Calculated properties

At the HSE06 level, K5CuO2(CO3) (Aem2) shows a calculated E_g of 2.63 eV.
In experiments on Cu6PS5Br (F-43m), the band gap is 2.2 eV (powder, UV-vis-NIR diffuse reflectance). At the HSE06 level, rhombohedral Cu6PS5Br (R3c) shows a calculated E_g of 1.96 eV.
At the HSE06 level, orthorhombic PdGeS (Pca21) shows a calculated E_g of 0.47 eV.
At the r2SCAN+U level, triclinic Fe21O23 (P1) shows a calculated E_g of 1.21 eV.